Crystal, Space group, Case, Method, Remark, Result, observed
SnSi₂Ge₃, "Cm, monoclinic", "P-for-Ge substitution (P_Ge) (site 6 of 6), with 8.33% phosphorus", PBEsol, -, lattice constant a 17.49 Å; lattice constant b 4.060 Å; lattice constant c 8.124 Å; mean distance from the doped site to its 4 nearest neighbours 2.445 Å; change in volume per atom -0.427 %, -
Li₂BiNbO₆, "R-3, rhombohedral", "(11-20) surface plane, 7.9 Å thick film", HSE06@PBE, -, calculated band gap 2.46 eV, -
Pt₃PdGeSi₃, "Pm, monoclinic", "Al-for-Si substitution (Al_Si) (next to 2 Ge, 1 Pd and 5 Pt), with 8.33% aluminum", PBE, -, density of states within about 0.4 eV of the Fermi level 0.252 states/eV per atom, -
SrH₂, "Fm-3m, cubic", "(311) surface plane, 10.6 Å thick film", PBE+D4, -, calculated band gap 1.82 eV, -
Y₂Re₄Si₂BC, "C2/m, monoclinic", -, MACE-MPA-0 (machine-learned potential), -, volume 16.0 Å³ per atom, -
TaWMo, "Fmm2, orthorhombic", "(100) surface plane, 4.8 Å thick film", PBE, -, work function 3.97 eV, -
chalcopyrite AgInSe₂, "I-42d, tetragonal", "Zn-for-Ag substitution (Zn_Ag), with 25% zinc", optB88-vdW, -, calculated gap between filled and empty levels 0.000 eV, -
Si₇Ge, "P-43m, cubic", "neutral Si vacancy defect (Vac_Si) (next to 1 Ge and 3 Si), supercell of 32 atoms", HSE06, doubtful, net spin moment of the cell 0.500 μB; largest spin moment on one atom 0.102 μB, -
Mg₃Cd₃S₅Se, "P3m1, trigonal", "neutral Mg vacancy defect (Vac_Mg) (next to 1 S and 3 Se), supercell of 36 atoms", PBE, -, net spin moment of the cell 1.986 μB; largest spin moment on one atom 0.291 μB, -
Al₂PAs, "Pmn2₁, orthorhombic", "(100) surface plane, 9.9 Å thick film", WC, -, electron affinity 4.66 eV, -
La₃NbO₇, "Cmcm, orthorhombic", -, PBEsol, -, hole mass (harmonic mean over directions) 2.102 m_e, -
Mg₄SnSiO₈, "F-43m, cubic", -, r²SCAN, -, lattice constant a 8.338 Å, -
Ti₂V₂Si₃Ge, "Fmm2, orthorhombic", -, PBEsol, -, volume 14.0 Å³ per atom, -
L10 NiCu, -, "(110) surface plane, 10.5 Å thick film", LDA, doubtful, density of states within about 0.2 eV of the Fermi level 1.378 states/eV per atom, -
HfTi₃N₄, "R-3m, rhombohedral", "O-for-N substitution (O_N) (next to 3 Hf and 3 Ti), substitution level 1/16", PBEsol, -, substitution energy -1.34 eV, -
MoSi2-type FeAl₂, -, -, MACE-MPA-0 (machine-learned potential), -, formation energy -0.35 eV per atom, FeAl2 (P-1): formation enthalpy = -81.59 kJ/mol (298 K)
FeNiB₂, "Amm2, orthorhombic", "neutral B vacancy defect (Vac_B) (site 2 of 2), supercell of 24 atoms", r²SCAN, -, density of states within about 0.4 eV of the Fermi level 0.398 states/eV per atom; spin polarisation near the Fermi level -10.54 %; net spin moment of the cell 8.901 μB; largest spin moment on one atom 1.928 μB, -
YSc₅N₆, "C2/m, monoclinic", -, PET-OMat-S (machine-learned potential), without LO-TO splitting, highest zone-center phonon frequency 624 cm⁻¹, -
β-Ga₂O₃, "C2/m, monoclinic", -, PBE, -, volume 11.0 Å³ per atom, "volume = 10.44 Å³/atom (273 K, diffraction)"
PbSn₄Se₅, "I4/mmm, tetragonal", "(100) surface plane, 6.3 Å thick film", HSE03, -, work function 4.37 eV, -
Si2GeSn, P3m1, "(11-20) surface, 8.2 Å film, hydrogen-capped", r²SCAN, -, distance between the film's outermost nuclei other than H 6.318 Å; shortest distance between two atoms other than H 2.401 Å, -
Fe2GeSi, P21, -, LDA, -, density of states within about 0.2 eV of the Fermi level 0.811 states/eV per atom; spin polarisation near the Fermi level -74.48 %; largest spin moment on one atom 1.166 μB, -
CdCl2-type CdBr₂, "R-3m, rhombohedral", "nanosheet, number of layers: 2", LDA, -, ionization potential 7.21 eV, -
Sb₂OS₂, "C2/m, monoclinic", "nanosheet, number of layers: 2", rev-vdW-DF2, -, cleavage energy 0.43 J/m², -
zincblende MgSe, -, -, HSE06@PBE, -, calculated band gap 3.56 eV, "band gap = 4.05 eV (zinc blende, 300 K)"
Pb5S4Te, R-3m, -, optB86b-vdW, doubtful, mean electron effective mass 0.15 electron masses, -
Al, Fm-3m, -, MACE-MPA-0 (machine-learned potential), -, longitudinal speed of sound in a polycrystal 6.599 km/s; transverse speed of sound in a polycrystal 3.183 km/s; elastic Debye temperature 418.7 K, "longitudinal speed of sound = 6.35 km/s (commercial-purity 2S-O), transverse speed of sound = 3.1 km/s (273 K), Debye temperature = 375 K"
In₃GaP₂As₂, "R3m, rhombohedral", "Si-for-As substitution (Si_As) (next to 3 Ga and 1 In), substitution level 1/8", r²SCAN, -, substitution energy 1.71 eV, -
Ti₃Co₃Si₂Ge, "P-6, hexagonal", -, r²SCAN, doubtful: it includes the strain energy of another functional's geometry, formation energy -0.69 eV per atom, -
HfTi₄VN₆, "P3m1, trigonal", "O-for-N substitution (O_N) (site 2 of 6), with 16.7% oxygen", LDA, -, density of states within about 0.4 eV of the Fermi level 0.460 states/eV per atom, -
W, -, "(111) surface plane, 4.6 Å thick film", PBEsol, -, mean distance to the nearest neighbour 2.482 Å; distance between the film's outermost nuclei 3.132 Å; shortest distance between two atoms 2.425 Å, -
4H-Cu, P63/mmc, "(10-10) surface, 6.7 Å film", rSCAN, doubtful: it includes the strain energy of another functional's geometry, surface energy 1.59 J/m², "Cu (Fm-3m): mean surface energy = 1.6 J/m² (solid just below melting point, approximate)"